Benchmark for HgC4N2H4Cl2 (Imma)

Volume
- calculated, r2SCAN+rVV10: 12.83 Å³/atom
- expt.: 13.50 Å³/atom (293 K, diffraction)